Computed values

r2SCAN+rVV10 gives Rb2AgAsCl6 (Fm-3m, #225) a hole effective mass in the heaviest direction of 0.39 m_e, a separation ΔE between the top valence band and the next lower band at the hole band edge of 1.09 eV, a smallest splitting between the lowest and next conduction bands near the conduction band minimum of 2.11 eV, a smallest energy separation to the next band among states near the valence band maximum of 0.99 eV, a m*_max (electrons and holes, all directions) of 0.39 m_e and a max(m*_DOS,e, m*_DOS,h) of 1.04 m_e.
When GeAs (C2/m) is measured, the band gap is 0.8 eV (monoclinic layered, single crystal, 77 K, scanning tunnelling spectroscopy). HSE06 gives monoclinic GeAs (C2/m, #12) a calculated direct gap E_g^dir of 0.95 eV.